DFT results

calcium aluminum arsenide CaAl₄As₄ in P3̄m1, No. 164 by DFT-r2SCAN => atomic volume 23 Å³ per atom
Cd₄TeSeS₂ in I4̄2m, No. 121 by r²SCAN+rVV10 => atomic volume 28 Å³ per atom
magnesium tungsten carbide Mg₅WC₄ in Pmmn, No. 59 by r²SCANh => atomic volume 14 Å³ per atom
Ta13Nb2 in P42/mnm by DFT-PBEsol => atomic volume 18 Å³ per atom
Cu₂SCl in I4̄2d, No. 122 by DFT-r2SCAN => atomic volume 19 Å³ per atom
GeSiTe₂ in R3m, No. 160 by r²SCAN+rVV10 => atomic volume 26 Å³ per atom
lanthanum selenite (La₂(SeO₃)₃) in Cc, No. 9 by DFT-r2SCAN => atomic volume 15 Å³ per atom; vs expt.: La2(SeO3)3 (Pnma): volume 15.13 Å³/atom (300 K, diffraction)
calcium tin selenide CaSn₄Se₅ in I4/m, No. 87 by r²SCAN+rVV10 => atomic volume 27 Å³ per atom